Simulation summary

According to MACE-MPA-0+D3(BJ) (machine-learned potential), Ag2 Al1 In1 O4 (P-3m1, No. 164) has a formation energy from the elements of -1.59 eV/atom.
At the DFT-HSE06 level, K2 S1 Sb2 Se3 (P1, No. 1) shows a lattice parameter a of 6.556 Å, a b-axis lattice constant of 6.694 Å, a c-axis lattice parameter of 7.148 Å, a mass density of 3.669 g cm⁻³, an average nearest-neighbor distance of 2.714 Å and an average distance from K to its 6 nearest neighbors of 3.356 Å.
At the optB88-vdW level, Ag1 Cs1 F6 Hf1 (P312, No. 149) shows an average volume per atom of 21.3 Å³ per atom.
According to optB88-vdW, As2 Ge2 Hf1 Zr1 (P4mm, No. 99) has a formation energy from the elements of -0.67 eV/atom.
At the PET-OMat-S+D3(BJ) (machine-learned potential) level, aluminum monotelluride (R-3m, No. 166) shows a formation energy from the elements of -0.29 eV/atom.
According to PET-MAD-S 1.6 (machine-learned potential), cadmium gallate spinel has an average volume per atom of 11.4 Å³ per atom.
According to DFT-PBEsol, Hf1 Sn2 Te8 Zr1 (I-4m2, No. 119) has a lowest optical phonon frequency at Γ (imaginary shown as negative) of -51.38 cm-1.
At the DFT-PBEsol level, Ag3In2GaTe6 (C2) shows a formation energy from the elements of -0.21 eV/atom.
According to optB88-vdW, S3 Se1 Ti2 (Pm, No. 6) (remark: doubtful: it includes the strain energy of another functional's geometry) has a formation energy from the elements of -1.44 eV/atom.
According to DFT-r2SCAN, Au1 Cs1 K1 P1 (P21/m, No. 11) has a smallest first-neighbour distance of gold of 2.404 Å and a maximum first-shell Au–neighbour separation r_max of 2.404 Å.
According to mBEEF, C1 Ge3 Sn4 (Amm2, No. 38) has a computed band gap of 0.00 eV.
According to DFT-PBEsol, Co4N (Pm-3m) has a formation energy from the elements of 0.03 eV/atom.
According to DFT-HSE06, diamond cubic tin (+1.6% uniaxial strain along [001], other dimensions held) has a DOS within ~0.2 eV of EF of 0.010 states/eV per atom.
According to DFT-PBEsol, iron digermanide (I4/mcm, No. 140) (-0.8% uniaxial strain along [001]) has an average volume per atom of 13.7 Å³ per atom.
At the DFT-HSE06 level, quaternary Heusler MnCoNiSn (F-43m) (+1% biaxial strain in the (001) plane) shows a lowest optical phonon frequency at Γ (imaginary shown as negative) of 181.9 cm-1.
According to DFT-HSE06, Si1 Zn2 (Immm, No. 71) has a lowest optical phonon frequency at Γ (imaginary shown as negative) of 82.41 cm-1.
At the OFR2 level, Ir1 La1 Zn1 (P-6m2, No. 187) shows a DOS within ~0.2 eV of EF of 0.481 states/eV per atom.
At the CHGNet 0.3.0 (machine-learned potential) level, silver (-0.8% uniaxial strain along [111]) shows an energy difference ΔE with respect to the unstrained lattice of 0.216 meV per atom and a uniaxial stress (tension positive) of -0.370 GPa.
According to DFT-HSE06, Sc2NbSiO7 (Cm) has an average volume per atom of 12.7 Å³ per atom.
According to MACE-MPA-0 (machine-learned potential), AgAlSnS4 (I-4) has an elastic modulus C44 of 23.78 GPa, a Hill-averaged Poisson ratio of 0.292, an aggregate compressional wave velocity VP of 3.697 km s⁻¹, a speed of sound (shear waves, polycrystal) of 2.004 km s⁻¹ and a θD from elastic constants of 228.7 K.
Experimentally, KO3Cl (P21/m) has a volume of 17.05 Å³/atom (diffraction). According to DFT-HSE06, monoclinic KO3Cl has an average volume per atom of 18.0 Å³ per atom.
According to DFT-r2SCAN, Cu1 Hf4 Pt1 (P4/mmm, No. 123) has a formation energy from the elements of -0.46 eV/atom.
At the HISS level, Ag2 Ge1 S2 Te2 Zn1 (Fmm2, No. 42) shows a computed Eg^dir of 0.768 eV and a hole eff. mass (directional harmonic avg.) of 0.459 m₀.
At the HSE12s level, TiAu3In2 (P4/mmm) shows a net magnetization of 0.20 μB/atom.
According to DFT-HSE06, C1 Cd1 Hf1 Sc2 (P4/mmm, No. 123) (remark: without LO-TO splitting) has a highest-frequency Γ mode without LO–TO splitting of 489 cm-1.
At the DFT (LDA) level, Hf1 S2 Sn1 (R-3m, No. 166) shows a formation energy from the elements of -1.24 eV/atom.
In experiments on TiTe2 (P-3m1), a = 3.77, c = 6.49 Å (hexagonal) and the density is 6.26 g/cm³ (CdI2 type, X-ray diffraction). At the r2SCAN+D3(BJ) level, 1T-titanium ditelluride (P-3m1, No. 164) shows a lattice parameter a of 3.782 Å, a c-axis lattice parameter of 6.537 Å, a mass density of 6.215 g cm⁻³, an average nearest-neighbor distance of 2.760 Å and an average distance from Te to its 3 nearest neighbors of 2.760 Å.
At the DFT-HSE06 level, VRh (Cmmm) (+1.6% uniaxial strain along [001]) shows a computed band gap of 0.00 eV.
At the DFT-r2SCAN level, Lu1 O6 Sr2 W1 (C2/m, No. 12) shows an average volume per atom of 13.6 Å³ per atom.
According to DFT-PBEsol, F6 Hf1 Zn1 (Fm-3m, No. 225) has a Hill-averaged Poisson ratio of 0.339, an aggregate compressional wave velocity VP of 5.394 km s⁻¹, a speed of sound (shear waves, polycrystal) of 2.663 km s⁻¹ and a θD from elastic constants of 352.5 K.
According to r2SCAN+SOC, Ni1 Pt7 (Fm-3m, No. 225) (remark: doubtful) has a net magnetization of 0.32 μB/atom.
According to DFT-r2SCAN, Mo1 Pd1 Ti2 (P4/mmm, No. 123) has a DOS within ~0.2 eV of EF of 0.643 states/eV per atom and an average Fermi velocity of 3.559 10⁵ m/s.